Calculated properties

HISS run on Tl4GeBi2S (No. 121) finished: calculated band-gap energy = 0.00 eV
DFT (r2SCAN) run on Pd2LaMgGe (No. 119) finished: density of states within about 0.2 eV of the Fermi energy = 0.641 states/eV per atom, orientationally averaged unscreened plasma frequency = 4.198 eV, free-carrier plasma energy in the ab plane = 4.682 eV, intraband plasma frequency ω_p (E ∥ c) = 3.005 eV, (ρλ)_avg over directions = 13.83 10⁻¹⁶ Ω m², ρλ figure of merit for basal-plane transport = 11.07 10⁻¹⁶ Ω m²
DFT (PBEsol) run on Pt2PbSrBa2O6 (No. 8) (remark: doubtful) finished: static ε_r = 27.1
DFT (PBEsol) run on ReLiO4 (No. 82) finished: V/N = 25.3 Å³ per atom [experiment: ReLiO4 (P-1): volume = 14.47 Å³/atom (diffraction)]
DFT (PBEsol) run on CaSi2 (P6/mmm), on the lattice of BaSi2 finished: mean nearest-neighbor separation = 2.721 angstrom, mean bond length between the Ca site and its 12 nearest neighbours = 3.440 angstrom
SOGGA run on LaBa2AsO6 (No. 225) finished: lowest optical-branch frequency at the BZ center (negative for an imaginary mode) = 23.93 cm⁻¹
hybrid DFT (HSE06) run on TiNbZrN3 (No. 182) finished: V/N = 10.9 Å³ per atom
WC run on InCu3Mg3 (No. 166) (remark: doubtful) finished: density of states within about 0.2 eV of the Fermi energy = 0.331 states/eV per atom
DFT (PBEsol) run on GaIr2W (No. 123), using the TaIr2Ga cell parameters finished: electron-phonon resistivity at 300 K = 9.6 μΩ-cm
DFT (PBEsol) run on WMo5 (No. 12) finished: density of states within about 0.2 eV of the Fermi energy = 0.590 states/eV per atom
DFT-LDA run on BiSbAlS4Br (No. 8), ε_biax = -2.4% in the (001) plane, all other strains zero finished: calculated band-gap energy = 1.30 eV
MACE-MPA-0 (machine-learned potential) run on Ag2La4O (No. 139) finished: B_0 = 53 GPa
DFT (r2SCAN) run on Sb4AlNAs4 (No. 82), +1% [110] uniaxial strain finished: V/N = 25.1 Å³ per atom
DFT (PBEsol) run on Hg2CdBeTe4 (No. 82) finished: m_h* (harmonic average over directions) = 0.107 mₑ, Hill-averaged shear modulus G_H = 18.32 GPa, isotropic Young's modulus in the Voigt–Reuss–Hill (VRH) scheme = 48.50 GPa, highest Γ-point phonon frequency of the simulation cell = 430.4 cm⁻¹, ΔH_mix relative to BeCd3Te4 (I-42m) and BeHg3Te4 (I-42m) = 1.001 meV/atom, Hill-averaged Poisson ratio = 0.323
DFT-LDA run on Y3SiC (No. 221) finished: V/N = 20.8 Å³ per atom
r²SCAN+SOC run on RuNaF6 (No. 148) finished: net magnetic moment μ = 0.37 Bohr magnetons per atom